Computed values

formula, space group, case, functional, remark, result, experiment
CoNi3, Cmmm, -, vdW-DF-cx, -, electronic density of states near the Fermi level (within about 0.2 eV) 1.381 states/eV per atom; average Fermi velocity 2.428 10⁵ m/s; spin polarisation near the Fermi level -77.48 %; largest local spin magnetic moment μ_spin 1.643 Bohr magnetons, "CoNi3 (Fm-3m): ordered moment = 1.9 μB (for Co, neutron diffraction)"
ordered Hf0.4Zr0.4Ti0.2N, Immm, -3% isotropic strain within the (010) plane, r2SCAN meta-GGA, -, electronic density of states near the Fermi level (within about 0.2 eV) 0.309 states/eV per atom; strain energy per atom 45.50 meV/atom; mean in-plane stress σ∥ (positive = tensile) -22.93 GPa, -
AlCHf2, Imm2, -, r2SCAN meta-GGA, -, electronic density of states near the Fermi level (within about 0.2 eV) 0.564 states/eV per atom; average Fermi velocity 3.037 10⁵ m/s, -
CoGa2Zr6, P-62m, -, revPBE, -, electronic density of states near the Fermi level (within about 0.2 eV) 1.183 states/eV per atom, -
BeZn2, Amm2, -, TPSS, -, electronic density of states near the Fermi level (within about 0.2 eV) 0.200 states/eV per atom, -
CdPbTe2, R-3m, +1.5% isotropic strain within the (0001) plane, r²SCAN+rVV10, doubtful, electronic density of states near the Fermi level (within about 0.2 eV) 0.047 states/eV per atom, -
fct iron platinum, -, -0.8% isotropic strain within the (001) plane, DFT (PBE), -, electronic density of states near the Fermi level (within about 0.2 eV) 0.643 states/eV per atom; average Fermi velocity 5.121 10⁵ m/s; spin polarisation near the Fermi level -39.64 %; largest local spin magnetic moment μ_spin 2.904 Bohr magnetons; strain energy per atom 1.695 meV/atom; mean in-plane stress σ∥ (positive = tensile) -2.648 GPa, "FePt (P4/mmm): ordered moment = 2.8 μB (for Fe, by neutron diffraction, on a bulk sample)"
ordered Hf0.5Ti0.5C, P4/mmm, -, r2SCAN meta-GGA, -, electronic density of states near the Fermi level (within about 0.2 eV) 0.125 states/eV per atom; modulus of rigidity (Hill average) 190.5 GPa; E_VRH 456.6 GPa; c11 504.7 GPa; c12 136.3 GPa; c13 114.6 GPa, -
Au2Y, P6/mmm, external pressure of 3 GPa, rSCAN, -, electronic density of states near the Fermi level (within about 0.2 eV) 0.646 states/eV per atom, -
Sb3InO4Se2, Amm2, -, DFT (PBEsol), -, electronic density of states near the Fermi level (within about 0.2 eV) 0.086 states/eV per atom, -
CaF2-type nickel disilicide, -, external pressure of 6 GPa, PW91, -, electronic density of states near the Fermi level (within about 0.2 eV) 0.293 states/eV per atom; average Fermi velocity 6.674 10⁵ m/s, -
Cu3Rh, R-3m, -, PW91, -, electronic density of states near the Fermi level (within about 0.2 eV) 0.690 states/eV per atom; average Fermi velocity 4.191 10⁵ m/s, -